{"formula": "Hf2ZrC2N(10-10) slab", "sg": "P-3m1, No. 164", "case": "8.4 Å film", "xc": "HSE06 hybrid DFT", "calculated band gap [eV]": 0.00}
{"formula": "ordered W0.2Mo0.8Se2", "sg": "Cm, No. 8", "xc": "HSE06+D3(BJ)", "remark": "doubtful: it includes the strain energy of another functional's geometry", "formation energy [eV/atom]": -0.71}
{"formula": "Ti3VFe4", "sg": "P4/mmm, No. 123", "xc": "DFT (PBEsol)", "bulk modulus [GPa]": 217}
{"formula": "quadruple perovskite SrFe4Cu3O12", "sg": "Im-3, No. 204", "xc": "DFT (PBEsol)", "density of states within about 0.4 eV of the Fermi level [states/eV per atom]": 0.522, "spin polarisation near the Fermi level [%]": -18.17, "largest spin moment on one atom [μB]": 2.098}
{"formula": "Y3GeTe2(010) slab", "sg": "C2/m, No. 12", "case": "19.0 Å film", "xc": "HSE06 hybrid DFT", "remark": "doubtful: it includes the strain energy of another functional's geometry", "surface energy [J/m2]": 1.37}
{"formula": "ScAu3O6", "sg": "P-1, No. 2", "xc": "B3LYP", "calculated widest gap near the Fermi level [eV]": 2.844, "calculated gap between filled and empty levels [eV]": 2.844}
{"formula": "CrAl4(110) slab", "sg": "I4/m, No. 87", "case": "9.1 Å film", "xc": "SevenNet-l3i5 (machine-learned potential)", "surface energy [J/m2]": 1.23}
{"formula": "ordered Mo1.5W0.5Sb3", "sg": "Cm, No. 8", "xc": "PET-MAD-S 1.6 (machine-learned potential)", "transverse speed of sound in a polycrystal [km/s]": 2.474, "elastic Debye temperature [K]": 294.5}
{"formula": "In2AlGaSe4", "sg": "P1", "xc": "HSE12s", "hole mass (harmonic mean over directions) [m_e]": 0.286}
{"formula": "K2NaNbO4", "sg": "I-4", "case": "(100) surface, 14.3 Å film", "xc": "HSE12s", "ionization energy [eV]": 6.80}
{"formula": "Y2PdGa7", "sg": "P4mm, No. 99", "case": "neutral H interstitial defect, 30-atom cell, from the pure elements", "xc": "HSE06 hybrid DFT", "remark": "doubtful: it includes the strain energy of another functional's geometry", "formation energy [eV]": 0.79}
{"formula": "RbScIn2Cl6", "sg": "R3, No. 146", "case": "neutral In vacancy defect (site 2 of 2), 30-atom cell", "xc": "r2SCAN meta-GGA", "net spin moment of the cell [μB]": 1, "largest spin moment on one atom [μB]": 0.413}
{"formula": "Ni3ZnAl2", "sg": "P4/mmm, No. 123", "case": "substitutional Pb on the Al site, 1 in 8", "xc": "GAM", "density of states within about 0.4 eV of the Fermi level [states/eV per atom]": 0.519}
{"formula": "PrMn2Ge2", "sg": "I4/mmm, No. 139", "xc": "PET-OMat-S (machine-learned potential)", "volume [Å³/atom]": 17.9}
{"formula": "SrCaNF", "sg": "R3m", "case": "(11-20) surface, 10.8 Å film", "xc": "r2SCAN+SOC", "electron affinity [eV]": 1.56}
{"formula": "SiAsS", "case": "two-dimensional structure", "xc": "SG4", "ionization energy [eV]": 5.58}
{"formula": "VZnGa2(100) slab", "sg": "I-4m2, No. 119", "case": "5.4 Å film", "xc": "PET-OMat-S (machine-learned potential)", "surface energy [J/m2]": 1.50}
{"formula": "MgSc2Hf", "sg": "P4/mmm, No. 123", "xc": "DFT (PBEsol)", "lowest optical phonon at the zone centre (negative if imaginary) [cm⁻¹]": 131.3}
{"formula": "NbRh5Si", "sg": "P4/mmm, No. 123", "case": "neutral antisite Rh on the Nb sublattice, 28-atom cell", "xc": "r2SCAN meta-GGA", "mean outward shift of the defect site's first shell of neighbours [Å]": -0.023, "largest shift of a host atom [Å]": 0.042}
{"formula": "Sr3Mg2Zn7", "sg": "C2/m", "xc": "DFT (PBEsol)", "bulk modulus [GPa]": 45}
{"formula": "IrCu3Al6", "sg": "P3m1", "xc": "OFR2", "remark": "doubtful: it includes the strain energy of another functional's geometry", "formation energy [eV/atom]": -0.42}
{"formula": "BaBi2F12", "sg": "P-1, No. 2", "xc": "rVV10", "calculated band gap [eV]": 2.30}
{"formula": "La3TiPd12", "sg": "P4/mmm, No. 123", "case": "neutral Pd vacancy defect (site 1 of 5), 32-atom cell, from the pure elements", "xc": "PET-MAD-S 1.6 (machine-learned potential)", "formation energy [eV]": 1.40}
{"formula": "KH2PO4", "sg": "Fdd2", "experimental value": "a = 10.44, b = 10.53, c = 6.9 Å (diffraction, on the paper's own axes)", "xc": "HSE06 hybrid DFT", "lattice constant a [Å]": 10.63, "lattice constant b [Å]": 10.74, "lattice constant c [Å]": 7.025}
{"formula": "trigonal LuH3", "case": "substitutional Ca on the Lu site, 1 in 6", "xc": "r2SCAN meta-GGA", "substitution energy [eV]": 1.98}
{"formula": "Zr6PdSe2", "sg": "P-62m, No. 189", "xc": "r2SCAN+SOC", "density of states within about 0.2 eV of the Fermi level [states/eV per atom]": 0.514}
{"formula": "Sr4Ca3Au2", "sg": "C2/m, No. 12", "xc": "DFT (PBEsol)", "density of states within about 0.4 eV of the Fermi level [states/eV per atom]": 0.979}
{"formula": "SrMg2InGe", "sg": "I4mm, No. 107", "xc": "DFT (PBEsol)", "volume [Å³/atom]": 25.0}
{"formula": "CuGa4Al", "sg": "I4/mcm", "case": "Sn substituting for Al, 1 in 4", "xc": "r2SCAN meta-GGA", "density of states within about 0.4 eV of the Fermi level [states/eV per atom]": 0.326}
{"formula": "Cs2TaCl4I2", "sg": "I4/mmm", "xc": "r2SCAN-L", "remark": "doubtful: a missing or small moment may come from starting with too little spin, or none", "density of states within about 0.4 eV of the Fermi level [states/eV per atom]": 0.765}
{"formula": "laitakarite (Bi4Se3)", "sg": "R-3m, No. 166", "case": "substitutional vanadium on the Bi site (3-fold site), 1 in 16", "xc": "r2SCAN+D3(BJ)", "remark": "doubtful: the moment doesn't fit the electron count, so bands are partly filled on this k-mesh", "net spin moment of the cell [μB]": 3.776, "largest spin moment on one atom [μB]": 2.970}
{"formula": "ordered LaNiGe0.5Si0.5", "sg": "P4mm, No. 99", "xc": "r2SCAN meta-GGA", "lattice constant a [Å]": 4.209, "lattice constant c [Å]": 6.966}